Computed values

[PET-OMat-S (machine-learned potential)] GdN (Fm-3m), -4.5% biaxial strain in the (001) plane: total energy per atom referenced to zero strain = 74.63 meV atom⁻¹, ⟨σ∥⟩ (tension positive) = -19.31 GPa
[GGA-PBE] Sn2GeSi (#156): lowest zone-center optical phonon frequency (negative if imaginary) = 43.20 cm-1
[GGA-PBE] Al2AsP (#160): electron effective mass m* = 0.32 m0
[HSE03] molybdenum disulphide, 2D sheet: theoretical energy band gap = 2.1 eV
[r2SCAN+rVV10] MgHg3Zn2O6 (#156): atomic volume = 14 Å³/atom
[GFN1-xTB (tight binding)] 3R-tungsten disulfide (#160): reciprocal of the direction-averaged inverse hole effective mass = 0.600 m0 [measured: WS2 (single layer, P63/mmc): hole mass 0.39 m_e (monolayer, film, 300 K, parabolic fit of ARPES bands)]
[HSE06@PBE] lead(II) oxide, 2D sheet: EA = 1.8 eV
[revTPSS] Fe2Si (P63/mmc), at 6 GPa: magnetic moment = 1.1 μB/atom
[PET-OMat-S (machine-learned potential)] WCr3Al2C2 (#156): isotropic shear modulus μ (Hill approximation) = 110.4 GPa, isotropic Young's modulus in the Voigt–Reuss–Hill (VRH) scheme = 274.0 GPa, single-crystal elastic constant C11 = 321.7 GPa, single-crystal elastic constant C12 = 82.18 GPa, single-crystal elastic constant C13 = 116.8 GPa, single-crystal elastic constant C33 = 312.7 GPa
[PBEsol+D3(BJ)] Mg3ZnO4 (#65), (001) plane strained biaxially by -3%: atomic volume = 9 Å³/atom
[GGA-PBEsol] Ti4H5 (#111): theoretical energy band gap = 0.0 eV
[LDA] PtReS3Se (#156): theoretical energy band gap = 0.0 eV
[LDA] ReSTe (#160): single-crystal elastic constant C13 = 41.61 GPa, single-crystal elastic constant C33 = 76.10 GPa, single-crystal elastic constant C44 = 10.09 GPa, ν (Hill average) = 0.328
[rigid-ion Morse (force field)] Ba2TiSnO6 (P4mm), +1.5% uniaxial strain along [110] (remark: doubtful): atomic volume = 13 Å³/atom
[PW91] SrAl2Si2 (#164), pressurized to 2 GPa: electronic density of states near the Fermi level (within about 0.2 eV) = 0.131 states/eV per atom
[GGA-PBE] high quartz (silica), (0001) plane strained biaxially by +2% (remark: doubtful): reciprocal of the direction-averaged inverse hole effective mass = 2.529 m0